Calculated properties

## SnGe$_2$Si$_3$N$_8$ (No. 6), at 10 GPa
DFT (r2SCAN) results
remark: without LO-TO splitting
highest optical phonon frequency at Γ: 1057 cm-1

## InBSb$_2$ (No. 160)
PET-OMAD-S (machine-learned potential) results
K$_0$: 56 GPa

## delta-TaN
DFT-PBEsol results
average volume per atom: 10.5 Å³ per atom
experiment: TaN (P6/mmm): volume = 11.31 Å³/atom (diffraction)

## MoWTaP$_3$ (No. 156), +3% uniaxial strain parallel to [0001]
DFT (LDA) results
average Poisson strain: -1.062 %

## SnHfMg$_{14}$ (No. 38)
MACE-MPA-0 (machine-learned potential) results
average volume per atom: 22.5 Å³ per atom

## NbTiO$_4$ (No. 65), ε$_{biax}$ = +2% in the (001) plane
DFT-PBEsol results
DOS within ~0.2 eV of E$_F$: 0.504 states/eV per atom
energy difference ΔE with respect to the unstrained lattice: 9.735 meV/atom
half-trace of the in-plane stress tensor (compression negative): 7.225 GPa

## Ga$_3$InSe$_3$S (No. 156)
PET-OMat-S+D3(BJ) (machine-learned potential) results
K$_0$: 32 GPa

## AlCoO$_3$ (No. 148), at 3 GPa
MS2 results
remark: doubtful
hole conductivity effective mass (directional harmonic mean): 3.820 m_0

## WSiC$_2$ (No. 8), ε$_{biax}$ = -1.6% in the (001) plane
DFT-PBE results
DOS within ~0.4 eV of E$_F$: 0.331 states/eV per atom

## Ag2Nb2O3Se3 (R3)
TPSS results
DOS within ~0.2 eV of E$_F$: 0.516 states/eV per atom

## cubic BiLi$_3$ (No. 225), -2.25% uniaxial strain parallel to [111]
PET-OMat-S (machine-learned potential) results
energy difference ΔE with respect to the unstrained lattice: 2.460 meV/atom
uniaxial stress (tension positive): -1.913 GPa

## Ni3Zn3In2 (Pmm2)
MACE-MPA-0 (machine-learned potential) results
average volume per atom: 14.7 Å³ per atom

## TiMnPr$_2$O$_6$ (No. 225)
DFT-PBEsol results
remark: not the ground state; doubtful
DOS at the Fermi level: 2.244 states/eV per atom
spin polarisation in the vicinity of the Fermi level: 76.23 %

## Co$_2$PdFe (No. 139), ε$_{biax}$ = -2.4% in the (001) plane
DFT (LDA) results
DOS within ~0.2 eV of E$_F$: 1.074 states/eV per atom
⟨v$_F$⟩: 2.921 10⁵ m/s
spin polarisation in the vicinity of the Fermi level: -66.97 %
highest spin moment of any atom: 2.657 Bohr magnetons

## Ge7Si5 (Cm), -3.6% biaxial strain in the (001) plane
DFT-PBEsol results
average volume per atom: 20.6 Å³ per atom

## BiSbS$_3$ (No. 160)
MACE-MPA-0+D3(BJ) (machine-learned potential) results
remark: without LO-TO splitting
highest optical phonon frequency at Γ: 277 cm-1

## MoWO$_6$, freestanding sheet, biaxial strain ε$_∥$ = +0.75%
DFT-PBE results
remark: doubtful
E$_{vac}$ − E$_F$: 7.89 eV

## TaGeC$_2$ (No. 186)
DFT (LDA) results
DOS within ~0.2 eV of E$_F$: 0.295 states/eV per atom
Hill-averaged shear modulus G$_H$: 90.16 GPa
modulus of elasticity (Hill average): 233.3 GPa
second-order elastic constant C$_{11}$: 356.7 GPa
second-order elastic constant C$_{12}$: 111.8 GPa
second-order elastic constant C$_{13}$: 101.5 GPa

## Ag
GFN1-xTB (tight binding) results
Hill-averaged shear modulus G$_H$: 22.04 GPa
modulus of elasticity (Hill average): 62.08 GPa
second-order elastic constant C$_{11}$: 131.3 GPa
second-order elastic constant C$_{12}$: 103.7 GPa
second-order elastic constant C$_{44}$: 30.15 GPa
VRH Poisson's ratio: 0.408
experiment: shear modulus = 30.3 GPa (fcc), Young's modulus = 81 GPa (fcc, 293 K), C11 = 124 GPa (single crystal, 300 K), C12 = 89.4 GPa (single crystal), C44 = 46.1 GPa (A1, single crystal, 298 K, adiabatic), Poisson's ratio = 0.37 (fcc)

## NiK$_2$O$_2$ (No. 139), ε$_{biax}$ = -2.4% in the (001) plane
DFT-PBEsol results
highest spin moment of any atom: 1.202 Bohr magnetons
energy difference ΔE with respect to the unstrained lattice: 4.700 meV/atom
half-trace of the in-plane stress tensor (compression negative): -1.535 GPa

## GaInAsSb (C2/m)
DFT-PBE results
average volume per atom: 24.3 Å³ per atom

## wurtzite CdTe
SCAN results
remark: doubtful: it includes the strain energy of another functional's geometry
ΔE relative to the B1 phase: -167.3 meV/atom

## MoNb$_3$O$_8$ (No. 65), ε$_{biax}$ = -3% in the (100) plane
SCAN results
DOS within ~0.4 eV of E$_F$: 0.241 states/eV per atom
spin polarisation in the vicinity of the Fermi level: -18.84 %
highest spin moment of any atom: 1.958 Bohr magnetons

## Mn$_4$N (No. 221)
DFT (LDA) results
DOS at the Fermi level: 1.029 states/eV per atom
spin polarisation in the vicinity of the Fermi level: 61.41 %
highest spin moment of any atom: 2.681 Bohr magnetons
experiment: ordered moment = 4 μB (for Mn, corner site)